PET-OMAD-S+D3(BJ) (machine-learned potential) gives triclinic C13H16Ru [P-1, No. 2] a mean atomic volume of 8 Å³/atom. Experimentally, it has a volume of 8.54 Å³/atom (100 K, diffraction).
PET-OMAD-S (machine-learned potential) predicts that cubic HfBi intermetallic [P2_13, No. 198] has a lowest Γ-point phonon frequency excluding acoustic modes (imaginary reported as negative) of 62.62 cm-1.
HSE06@PBE gives zinc-blende GaN [F-43m] (-2.4% uniaxial strain along [110], other dimensions held) a calculated smallest valence-to-conduction band gap at the same k-point of 3.094 eV. As measured, unstrained GaN (zincblende, F-43m) has a band gap of 3.3 eV (0 K, direct).
HSE06 predicts that tetragonal Hg5Cu3 intermetallic [P4/mmm, No. 123] (remark: doubtful: it relaxed to a cell whose proportions differ from the given one's by over 8%) has a mean atomic volume of 18 Å³/atom.
r²SCAN+SOC gives monoclinic NbZrW2C4 (niobium zirconium tungsten carbide) [P2/m, No. 10] a mean atomic volume of 11 Å³/atom.
r2SCAN predicts that Cu3CS4 [I-42m] (+1% uniaxial strain along [001], other dimensions held) (remark: doubtful: the average over energy may be far from the value at the Fermi level itself, and can even change the other way) has a density of electronic states g(E) within roughly 0.2 eV on either side of the Fermi level of 0.633 states/eV per atom.
HSE06 gives monoclinic C6Cl4Se6Ru2 [C2/m, No. 12] (at 2 gigapascals) a calculated smallest valence-to-conduction band gap at the same k-point of 2.107 eV and a hole effective mass mh* harmonically averaged over directions of 1.226 m_e.
PET-OMAD-S (machine-learned potential) gives rhombohedral La4RhAg2In intermetallic [R-3m, No. 166] (+3% biaxial strain parallel to (0001)) an E(ε) − E(0) of 14.48 meV atom⁻¹ and an avg. in-plane stress (+ = tension) of 2.875 GPa.
r2SCAN predicts that Mo2RhPt [Cmmm] has a crystallographic density Dx of 13.68 g/cm^3, a mean nearest-neighbour distance of 2.716 Å, a unit cell dimension a of 5.432 Å, a unit-cell parameter b of 8.061 Å, a lattice constant c of 2.716 Å and a mean Mo-site bond distance (CN = 12) of 2.761 Å.
LDA gives chalcopyrite magnesium germanium diarsenide (at 0.5 gigapascals) a mean atomic volume of 24 Å³/atom.
LDA predicts that monoclinic C2BiO3 [C2/m, No. 12] (remark: doubtful: it includes the strain energy of another functional's geometry) has a formation energy of -1.0 eV per atom.
WC predicts that L12 PtNi3 [Pm-3m, No. 221] (-1% biaxial strain parallel to (111)) (remark: doubtful) has a net magnetic moment μ of 0.6 μB/atom. Experiment gives unstrained PtNi3 (Cu3Au type (L1_2), ordered, Pm-3m) a saturation moment per atom of 0.38 μB (annealed, ordered; extrapolated to 0 K).
PBEsol gives rhombohedral SrWF6 (strontium tungsten fluoride) [R-3m, No. 166] a lowest Γ-point phonon frequency excluding acoustic modes (imaginary reported as negative) of -50.69 cm-1.
PET-OMAD-S (machine-learned potential) gives rhombohedral Pt3Cu4 intermetallic [R3m, No. 160] (+3% biaxial strain parallel to (10-10)) a mean atomic volume of 14 Å³/atom.
r2SCAN gives rhombohedral Ca2BO3F [R-3c, No. 167] (lattice fixed to that of Cd2BO3F) a calculated Eg of 4.3 eV.
PET-MAD-S 1.6 (machine-learned potential) gives orthorhombic Pt3Ag5 intermetallic [Cmmm, No. 65] a θD from elastic constants of 213.6 K.